DFT results

When a neutral O vacancy (4-fold site) in LiH3O2 in C2/m (48-atom cell) is calculated with RS-DDH, the calculated widest band gap in the vicinity of the Fermi level is 9.333 eV and the calculated occupied-unoccupied gap is 9.333 eV. When KBr₃ in No. 166 is calculated with DD-RSH-CAM, the calculated widest band gap in the vicinity of the Fermi level is 4.940 eV and the calculated occupied-unoccupied gap is 4.940 eV. We ran HSE06 hybrid DFT on Cs₄AuBr₃ in No. 65 and found that its calculated widest band gap in the vicinity of the Fermi level is 3.897 eV and its calculated occupied-unoccupied gap is 3.897 eV. We ran DD-RSH-CAM on substitutional bismuth on the gallium site in chalcopyrite CuGaTe₂ (1 in every 8 substituted) and found that its calculated widest band gap in the vicinity of the Fermi level is 0.998 eV and its calculated occupied-unoccupied gap is 0.998 eV. Experimentally, undoped CuGaTe2 (chalcopyrite, I-42d) has a band gap of 1.23 eV. We ran HLE16 on a neutral native hafnium interstitial in TlCuHfSe₃ in No. 63 (36-atom supercell) and found that its calculated widest band gap in the vicinity of the Fermi level is 0.876 eV and its calculated occupied-unoccupied gap is 0.000 eV. We ran HSE06 hybrid DFT on a neutral bismuth-on-tantalum antisite in rhombohedral double perovskite Ba₂BiTaO₆ (40-atom supercell) (remark: doubtful) and found that its calculated widest band gap in the vicinity of the Fermi level is 0.865 eV. As measured, Ba2BiTaO6 (R-3) has a band gap of 3.2 eV (film, 40 nm, optical absorption). When Sn substituting for Bi in Cs4Au2AsBi in Amm2 (1 in 4) is calculated with HSE06 hybrid DFT, the calculated widest band gap in the vicinity of the Fermi level is 0.731 eV, the calculated occupied-unoccupied gap is 0.731 eV, the total spin magnetic moment of the cell is 1 Bohr magnetons and the maximum site-projected spin moment is 0.198 Bohr magnetons. When a neutral molybdenum-on-selenium antisite (site 4 of 4) in Mo₄SSe₄Te₃ in No. 8 (24-atom supercell) is calculated with HSE06 hybrid DFT, the calculated widest band gap in the vicinity of the Fermi level is 1.010 eV, the calculated occupied-unoccupied gap is 1.010 eV, the total spin magnetic moment of the cell is 2 Bohr magnetons and the maximum site-projected spin moment is 2.277 Bohr magnetons. We ran DFT (PBEsol) on Cd substituting for Al in LiHfPtAl in F-43m (1 in 8) (remark: doubtful: the moment doesn't fit the electron count, so bands are partly filled on this k-mesh) and found that its calculated widest band gap in the vicinity of the Fermi level is 1.294 eV and its calculated occupied-unoccupied gap is 0.000 eV. When Ra substituting for La in LiLa2FeO6 in R-3 (1 in 8) is calculated with HISS (remark: not the ground state), the calculated widest band gap in the vicinity of the Fermi level is 2.432 eV, the calculated occupied-unoccupied gap is 0.154 eV, the total spin magnetic moment of the cell is 13 Bohr magnetons and the maximum site-projected spin moment is 2.816 Bohr magnetons. We ran r2SCAN+D3(BJ)-ATM on Ga₂TaSbO₈ in No. 65 and found that its calculated widest band gap in the vicinity of the Fermi level is 2.346 eV and its calculated occupied-unoccupied gap is 2.346 eV. When 3R beta-CuCNS in R3m is calculated with HSE06 hybrid DFT, the calculated widest band gap in the vicinity of the Fermi level is 3.571 eV and the calculated occupied-unoccupied gap is 3.571 eV. Experiment gives it an optical gap of 3.6 eV (β, p-type, absorption edge at 345 nm, diffuse reflectance).